Computed values

2H-SiC in P6_3mc was studied in GW (G0W0@PBE), where its theoretical bandgap energy equals 3.13 eV. When it is measured, the band gap is 3.2 eV (2H). Al2GaP2As in I-4m2 was studied in GGA-PBEsol, where its aggregate shear-wave velocity VS equals 3.644 km s⁻¹ and its Debye temperature ΘD from the average sound velocity equals 436.4 K. Pt in Fm-3m was studied in r²SCAN, where its electron-phonon coupling parameter equals 0.702 and its electron mean free path λ (300 K) equals 5.140 nm. In the lab, Pt (Fm-3m) shows an electron–phonon coupling constant of 0.6 (empirical, from tunnelling, Tc and specific heat). Within SCAN, zinc-blende InP in F-43m (-1.5% uniaxial strain along [111]) is found to have an atomic volume of 25.3 Å3/atom. Experiment gives unstrained InP (F-43m) a volume of 25.41 Å³/atom (diffraction). wurtzite AlN in P6_3mc was studied in GGA-PBEsol, where its elastic stiffness coefficient c33 equals 357.2 GPa, its elastic stiffness coefficient c44 equals 110.8 GPa, its νH equals 0.253, its Vickers hardness HV from an empirical formula equals 18.01 GPa, its polycrystalline P-wave velocity equals 10.54 km s⁻¹ and its aggregate shear-wave velocity VS equals 6.059 km s⁻¹. Experiment gives AlN (P63mc) a C33 of 395 GPa (hexagonal, single crystal, 298 K), a C44 of 125 GPa, a Poisson's ratio of 0.26, a Vickers hardness of 1180 kgf/mm² (ceramic, 298 K, conventionally sintered bulk, micro Vickers indentation), a longitudinal speed of sound of 10.4 km/s and a transverse speed of sound of 6.396 km/s (single crystal, average of measured single-crystal elastic constants). Within GGA-PBEsol, B4PN3 in P-43m is found to have a low-frequency dielectric constant of 8.4. Within r²SCAN, beta-CdIn2Se4 in I-4 is found to have a hole effective mass (harmonic mean over directions) of 0.298 mₑ. BeZnSeTe in P3m1 (-1.5% biaxial strain in the (0001) plane) was studied in GGA-PBEsol, where its length of lattice vector a equals 3.906 angstrom, its c lattice constant equals 6.571 angstrom, its ρ equals 5.373 g/cm³, its mean NN distance equals 2.319 angstrom, its min. Be–1NN distance equals 2.220 angstrom and its distance from Be to its farthest first-shell neighbor equals 2.411 angstrom.